Calculated properties

At the DFT (PBE) level, the (010) surface of Ta2O5 in Pmmn (13.0 Å film) shows an ionization potential of 5.6 eV.
At the rev-vdW-DF2 level, a sheet of HfPtS4 in C2/m (2 layers) shows an electron affinity of 5.4 eV.
At the optB88-vdW level, a neutral S antisite on the Mo site in TaMoS₂Se₂ in P3m1 (24-atom simulation cell, -1.5% equibiaxial strain parallel to (0001)) (remark: doubtful) shows a density of states within about 0.4 eV of the Fermi level of 0.549 states/eV per atom.
At the revTPSS level, the (001) surface plane of Ag₄WO₄ in I4/mmm (4.8 Å thick layer) shows an electron affinity of 3.7 eV.
At the r2SCAN meta-GGA level, C substituting for N (site 1 of 6) in TiTaNb4N6 in P3m1 (16.7% C) shows a lattice constant a of 2.962 Å, a lattice constant c of 17.07 Å, a mean distance from the doped site to its 6 nearest neighbours of 2.196 Å and a change in volume per atom of 1.225 %.
At the HSE06@PBE level, Te on the Br site in Cs₂PdBr₄ in P4/mmm (site fraction 1/16) shows a calculated gap between filled and empty levels of 1.270 eV, a net spin moment of the cell of 1 μB and a largest spin moment on one atom of 0.340 μB.
At the HSE06@PBE level, the neutral Te self-interstitial in ordered MgS₀.₅Te₀.₅ in P3m1 (32-atom simulation cell) shows a calculated widest gap near the Fermi level of 2.231 eV and a calculated gap between filled and empty levels of 2.231 eV.
According to revPBE+D3(BJ), the (010) surface plane of γ-AlH₃ (3.7 Å thick layer) has a calculated smallest direct gap of 3.603 eV. Measurements on bulk AlH3 (R-3c) find an optical gap of 3.72 eV (powder, UV-vis diffuse reflectance absorption edge).
At the DFT (PBE) level, rock-salt SnAs shows a lattice constant a of 5.808 Å. In the lab, it shows a = 5.723 Å (NaCl-type, X-ray powder diffraction).
At the DFT (PBEsol) level, the (110) surface plane of PtNiGe₂ in Pmc2₁ (12.4 Å thick layer) (remark: doubtful: it includes the strain energy of another functional's geometry) shows a surface energy of 1.3 J/m².
At the DFT (PBE) level, a neutral N antisite on the C site (site 2 of 3) in HfTi₅C₃N₃ in Pm (24-atom supercell, referenced to the pure elements) shows a formation energy of -1.8 eV.
According to revPBE, ordered GeS₀.₂Te₀.₈ in Cm has a calculated band gap of 0.6 eV.